Calculated properties

mBEEF run on Na2H4InO4Cl in P4/nmm finished: formation enthalpy = -1.48 eV atom⁻¹
r²SCAN+rVV10+SOC run on Hg2SiTe4 in I-42m (remark: doubtful: it includes the strain energy of another functional's geometry) finished: formation enthalpy = -0.13 eV atom⁻¹
GGA-PBEsol run on Ti5Fe4Rh in P4/mmm finished: formation enthalpy = -0.53 eV atom⁻¹
HSE run on ordered Cs0.5K0.5C in Pnma finished: formation enthalpy = 0.24 eV atom⁻¹
RPA@r²SCAN run on Cr3Ge in Pm-3n finished: formation enthalpy = -0.14 eV atom⁻¹
r²SCAN run on LaCuIn3 in I4mm finished: formation enthalpy = -0.49 eV atom⁻¹
r²SCAN run on Ca3Mg2Ag in P4/mmm finished: formation enthalpy = -0.14 eV atom⁻¹
rev-vdW-DF2 run on SbNSe in P2_1/c finished: formation enthalpy = -0.05 eV atom⁻¹
r²SCAN run on LaCoBC in P4/nmm (remark: doubtful: it includes the strain energy of another functional's geometry) finished: formation enthalpy = -0.24 eV atom⁻¹
r²SCAN run on ordered Hf0.5Ti0.5NbO4 in Cmm2 finished: formation enthalpy = -3.12 eV atom⁻¹
HSE run on HfMn2Pt9 in P4/mmm finished: formation enthalpy = -0.83 eV atom⁻¹
SG4 run on Au5Ag2 in C2/c (remark: doubtful: it includes the strain energy of another functional's geometry) finished: formation enthalpy = -0.02 eV atom⁻¹
GGA-PBEsol run on ordered Mg2RuAl0.25In0.75 in Imm2 finished: formation enthalpy = -0.06 eV atom⁻¹
PET-OMat-S (machine-learned potential) run on Hf4Cu4Ge2Si2BiSb3 in Fmm2 finished: formation enthalpy = -0.24 eV atom⁻¹
LAK run on Si4Sn3Ge in P-43m finished: formation enthalpy = 0.18 eV atom⁻¹
PET-OMAD-S (machine-learned potential) run on BaAuGa in P2_13 finished: formation enthalpy = -0.62 eV atom⁻¹
PET-MAD-S 1.6 (machine-learned potential) run on ordered Hf2Sb0.75As0.25 in Amm2 finished: formation enthalpy = -0.55 eV atom⁻¹
r²SCAN run on SrNb2O6 in Pbam finished: formation enthalpy = -3.17 eV atom⁻¹
GGA-PBEsol run on AgCuAu2Sn2 in Cmme finished: formation enthalpy = -0.11 eV atom⁻¹
SG4 run on ZrPtGa in P-62m (remark: doubtful: it includes the strain energy of another functional's geometry) finished: formation enthalpy = -1.01 eV atom⁻¹
GGA-PBEsol run on BaFeO6I in P312 (remark: not the ground state) finished: formation enthalpy = -1.36 eV atom⁻¹
r²SCAN run on PdAu2Sn2 in C2/c finished: formation enthalpy = -0.18 eV atom⁻¹
r²SCAN run on Co3IrGa4 in Pmmm finished: formation enthalpy = -0.24 eV atom⁻¹
r²SCAN run on Sr3AlGaAs4 in C2 finished: formation enthalpy = -1.12 eV atom⁻¹
mBEEF run on ordered KSbS0.5Te0.5Se in P1 (remark: doubtful: it includes the strain energy of another functional's geometry) finished: formation enthalpy = -0.75 eV atom⁻¹
r²SCAN run on SrFeN2 in P2_1/c finished: formation enthalpy = -0.51 eV atom⁻¹
GGA-PBEsol run on PdAuIn2 in P-3m1 finished: formation enthalpy = -0.35 eV atom⁻¹
BEEF-vdW run on TiCo6Sn6 in P6/mmm (remark: doubtful: it includes the strain energy of another functional's geometry) finished: formation enthalpy = -0.01 eV atom⁻¹
r²SCAN run on rhombohedral LaMnO3 finished: formation enthalpy = -3.02 eV atom⁻¹; vs experimental value: LaMnO3 (Pnma): formation enthalpy = -1425 kJ/mol, or -2.954 eV/atom (298.15 K, experimental standard enthalpy)
r²SCAN+D3(BJ) run on ordered Hf0.5Zr0.25Ti0.25Se2 in P2/m finished: formation enthalpy = -1.49 eV atom⁻¹
r²SCAN+rVV10 run on Sc5Te3 in P6_3/mcm finished: formation enthalpy = -0.97 eV atom⁻¹
PET-OMat-S (machine-learned potential) run on K2NaI3 in Immm finished: formation enthalpy = -1.51 eV atom⁻¹